First-principles data

Task: estimate the PBEsol result for wurtzite GaN [P63mc] (+2% biaxial strain in the (10-10) plane) (remark: without LO-TO splitting).
Answer: highest optical phonon frequency at Γ 648 cm⁻¹
As measured, unstrained GaN (P63mc) has a highest zone-centre phonon of 692 cm⁻¹ (300 K, inelastic x-ray scattering).